Compound & Space group & System & Theory & Remark & Result & observed \\
\hline
HfPtSi2 & Pmn2_1 & - & PET-MAD-S 1.6 (machine-learned potential) & without LO-TO splitting & top zone-centre optical mode 373 cm-1 & - \\
Sc2InN3 & P-3m1 & - & GLLB-SC & - & theoretical min. direct gap 2.462 eV & - \\
wurtzite gallium phosphide & - & - & GW (G₀W₀@LDA) & - & theoretical energy gap 1.97 eV & GaP (P63mc): band gap 2.19 eV (nanostructure, film, 10 K, photoluminescence excitation) \\
HfNiGe & F-43m & - & MACE-MPA-0 (machine-learned potential) & without LO-TO splitting & top zone-centre optical mode 221 cm-1 & - \\
CdHgSeTe & P3m1 & -2% (0001) biaxial strain & SevenNet-l3i5 (machine-learned potential) & - & strain energy 5.399 meV per atom; avg. in-plane stress (+ = tension) -1.306 GPa & - \\
orthorhombic perovskite lanthanum scandate & - & +3% [001] uniaxial strain & PBE & - & theoretical energy gap 4.00 eV & unstrained LaScO3 (Pnma): band gap 6.0 eV (onset of optical conductivity) \\
NiAs-type SnCu & - & at a pressure of 6 GPa & PBEsol & - & volume change -5.578 % & - \\
Sr2ZrHfO6 & P4/mmm & - & PBEsol & doubtful: it includes the strain energy of another functional's geometry & formation enthalpy -3.41 eV per atom & - \\
BN (boron nitride) & P-6m2 & - & rev-vdW-DF2 & - & theoretical min. direct gap 4.409 eV & BN (hexagonal (layered), P63/mmc): smallest direct gap 6.42 eV (film, 300 K, photocurrent excitation spectroscopy) \\
Pb2MnHgO4 & P4/mmm & - & RPBE & doubtful: the gap is so narrow that the bands may be inverted & CBM effective mass 0.44 m_e & - \\
FePt2Mn & Pmmm & -2% [010] uniaxial strain & PBEsol & - & net magnetic moment μ 0.00 μB per atom & - \\
CoCuAl & Pm & at a pressure of 7.5 GPa & PBE & - & net magnetic moment μ 0.16 μB per atom & - \\
Sb2Te3 & R-3m & - & r2SCAN+D3(BJ) & - & V/N 32.7 Å³ per atom & volume 31.97 Å³/atom (302 K, diffraction) \\
Sb2Se3 (antimony selenide) & Pnma & - & PBE+D3(BJ) & doubtful: the k-points may have missed a band edge, or a crossing of bands & CBM effective mass 0.17 m_e & electron mass 2.2 m_e \\
WMoO6 & - & atomically thin sheet, strained +0.8% along both in-plane axes & PBE & doubtful & ionization potential 8.17 eV & - \\
In3GaSe4 & I422 & -2.4% (110) biaxial strain & PBE & - & V/N 27.3 Å³ per atom & - \\